intermetallic V₂NbCo₃ in P4/mmm; HSEsol (remark: doubtful: it relaxed to a cell whose proportions differ from the given one's by over 8%); N(E) within ~0.2 eV of EF 0.280 states/eV per atom; spin polarization near EF 37.23 %; GH 105.6 GPa; Hill Young's modulus EH 269.8 GPa; C11 317.7 GPa; C12 144.4 GPa
D022 Pd₃Nb in I4/mmm; SCAN; N(E) within ~0.2 eV of EF 0.430 states/eV per atom; Fermi-surface average of vF 4.844 10⁵ m/s
intermetallic TaCo₄Au in F-43m, ↑↓↑↓ spin stacking of (001) planes; HSEsol; N(E) within ~0.2 eV of EF 0.400 states/eV per atom; max. atomic spin moment ms 1.507 μB
Heusler MnCo2Si in Fm-3m, +1.2% biaxial strain in the (001) plane; DFT (r2SCAN); N(E) within ~0.2 eV of EF 0.284 states/eV per atom; Fermi-surface average of vF 5.605 10⁵ m/s; spin polarization near EF 98.15 %; max. atomic spin moment ms 3.171 μB; elastic strain energy 3.489 meV/atom; average in-plane stress (σxx + σyy)/2 (tensile > 0) 4.197 GPa; vs experiment: unstrained MnCo2Si (L21, Fm-3m): ordered moment 3.6 μB (for Mn)
Ru in Fm-3m, +0.5% biaxial strain in the (111) plane; DFT (PBEsol); N(E) within ~0.2 eV of EF 1.062 states/eV per atom; Fermi-surface average of vF 6.863 10⁵ m/s; elastic strain energy 1.373 meV/atom; average in-plane stress (σxx + σyy)/2 (tensile > 0) 3.673 GPa
strontium ruthenium oxide (SrRuO₃) in Imma; vdW-DF-C09; N(E) within ~0.2 eV of EF 0.518 states/eV per atom; spin polarization near EF -17.11 %; max. atomic spin moment ms 1.176 μB; vs experiment: SrRuO3 (perovskite, Pnma): ordered moment 1.4 μB (for Ru, neutron diffraction)
intermetallic CuNi₅Mn₂ in I4/mmm; DFT (PBEsol); N(E) within ~0.2 eV of EF 0.994 states/eV per atom; spin polarization near EF 20.13 %; max. atomic spin moment ms 3.186 μB
intermetallic Fe₆PtPd in Fm-3m, +0.5% uniaxial deformation along [001]; MS2; N(E) within ~0.2 eV of EF 1.002 states/eV per atom; spin polarization near EF -70.68 %; max. atomic spin moment ms 2.873 μB; elastic strain energy -0.107 meV/atom; axial stress under uniaxial loading (tensile positive) -1.083 GPa
ordered NbW₀.₅Mo₀.₅ in Fm-3m; hybrid DFT (HSE06); N(E) within ~0.2 eV of EF 0.522 states/eV per atom; Fermi-surface average of vF 8.967 10⁵ m/s
intermetallic Pd₄CuIn₅ in P3m1, +2% biaxial strain parallel to (0001), zero out-of-plane strain; DFT-LDA; N(E) within ~0.2 eV of EF 0.450 states/eV per atom
Fe3Ge in Fm-3m, spins ferromagnetic; DFT-LDA; N(E) within ~0.2 eV of EF 0.795 states/eV per atom; Fermi-surface average of vF 2.691 10⁵ m/s; spin polarization near EF -22.07 %; max. atomic spin moment ms 2.547 μB; vs experiment: Fe3Ge (Pm-3m): ordered moment 2.2 μB (for Fe, by magnetisation measurements)
intermetallic ZrTlAl₂ in P4/mmm; hybrid DFT (HSE06); N(E) within ~0.2 eV of EF 0.471 states/eV per atom
intermetallic BaYCu₂Pb₂ in P-3m1; vdW-DF-cx; N(E) within ~0.2 eV of EF 0.453 states/eV per atom
S in I4/mmm; rVV10; N(E) within ~0.2 eV of EF 0.359 states/eV per atom; Fermi-surface average of vF 8.073 10⁵ m/s
intermetallic Mn₃Fe₂Co in Cm; BEEF-vdW; N(E) within ~0.2 eV of EF 1.258 states/eV per atom; spin polarization near EF 35.77 %; max. atomic spin moment ms 2.180 μB
Ti2OF5 in Imm2; DFT (PBEsol); N(E) within ~0.2 eV of EF 0.392 states/eV per atom; spin polarization near EF 64.18 %; max. atomic spin moment ms 0.427 μB